Calculated properties

Within GGA-PBEsol, rhombohedral InCo3BiS2 [#166] ((0001)-plane biaxial strain: +1.5%) is found to have a magnetic moment of 0.1 Bohr magnetons per atom.
Within GGA-PBE, a 2D form of CuAlI4 (under an in-plane biaxial strain of -0.5%) is found to have a calculated direct band gap of 0.768 eV.
Within GGA-PBE, monoclinic TaSi4Ge5 [#8] is found to have a volume of 23 Å3/atom.
Within GFN1-xTB (tight binding), rhombohedral SnSi6C7 [#160] (+3% biaxial strain parallel to (0001), zero out-of-plane strain) is found to have a hole conductivity effective mass (directional harmonic mean) of 1.079 m_e.
orthorhombic barium metaplumbate (uniaxial strain ∥ [100]: -1%) was studied in r²SCAN (remark: doubtful: the gap is so narrow that the bands may be inverted), where its conduction-band effective mass equals 0.53 m_e.
Within r²SCAN, cubic ordered MgTe0.75Se0.25 [#215] is found to have a hole conductivity effective mass (directional harmonic mean) of 0.482 m_e.
When V2O5 (Pmmn) is measured, the formation enthalpy is -1558 kJ/mol (298 K). tetragonal vanadium pentoxide [#139] was studied in r²SCAN, where its heat of formation equals -2.3 eV atom⁻¹.
Within revPBE, rhombohedral As2FeGaO6 [#146] is found to have a highest spin moment of any atom of 3.948 μB.
monoclinic Ta4NbMo3C4 [#6] was studied in r2SCAN+rVV10, where its calculated band-gap energy equals 0.0 eV.
Within GGA-PBE, Tb12FeCoBi4 [Pm] is found to have a lattice parameter a of 8.422 Å, a b-axis lattice constant of 4.131 Å, a c-axis length of 14.60 Å and a conventional-cell β of 90.20 °.
hexagonal Hf2P [#189] was studied in GGA-PBEsol, where its heat of formation equals -1.0 eV atom⁻¹.
As measured, Pd3Fe (Pm-3m) has a saturation moment per atom of 1.09 μB (experimental moment per formula unit). monoclinic Pd3Fe [#12] was studied in LDA, where its magnetic moment equals 1.0 Bohr magnetons per atom.
Within optB86b-vdW, tetragonal YScN2 [#123] is found to have a Hill-averaged shear modulus GH of 139.3 GPa, an isotropic Young's modulus in the Voigt–Reuss–Hill (VRH) scheme of 333.2 GPa, a C11 of 366.8 GPa, a C12 of 91.45 GPa, a C13 of 88.25 GPa and a C33 of 372.9 GPa.
gamma-molybdenum monocarbide was studied in PBE+rVV10L, where its volume equals 10 Å3/atom.
Within r²SCAN, alpha-bismuth ferrite (10 GPa) is found to have a calculated band-gap energy of 1.7 eV.
Within r2SCAN+D3(BJ), schiavinatoite (BNbO4) is found to have a lowest optical-branch frequency at the BZ center (negative for an imaginary mode) of 145.3 cm^-1, an orientationally averaged electronic relative permittivity εr,∞ of 5.451, a n_avg (long-wavelength limit, mean over directions) of 2.335 and an optical birefringence (extraordinary minus ordinary) of -0.016.
Within PBE+D3, β′-AgZn [Pm-3m] (+0.5% uniaxial strain along [111]) is found to have a density of states within about 0.2 eV of the Fermi energy of 0.250 states/eV per atom and an average vF of 14.06 10⁵ m/s.
Within GGA-PBEsol, tetragonal indium tantalate [#115] is found to have a heat of formation of -2.3 eV atom⁻¹.
Within GGA-PBE, a 2D form of HfTaSe4 (under an in-plane biaxial strain of -2%) is found to have a density of states within about 0.2 eV of the Fermi energy of 0.349 states/eV per atom, an E_strained − E_unstrained of 9.838 meV/atom and an avg. in-plane σ2D (tension > 0) of -1.971 N/m.
Within GGA-PBE, orthorhombic AuCuAl4 [#66] (uniaxial strain ∥ [100]: +2.4%) is found to have a volume of 17 Å3/atom.
orthorhombic LiAgCl2 [#31] was studied in r²SCAN (remark: without LO-TO splitting), where its highest optical phonon frequency at Γ equals 355 cm^-1.
Within GGA-PBEsol, tetragonal Ba3ZrSn2O9 [#123] is found to have a volume of 14 Å3/atom.
Within PBE+D3(BJ), tetragonal InGa2B2As5 [#119] (remark: doubtful: the gap is so narrow that the bands may be inverted) is found to have a hole conductivity effective mass (directional harmonic mean) of 0.077 m_e.
Within PET-OMAD-S (machine-learned potential), a 2D form of gallium(II) sulfide (+1.5% in-plane uniaxial strain perpendicular to the shortest lattice vector) (remark: without LO-TO splitting) is found to have a highest optical phonon frequency at Γ of 352 cm^-1.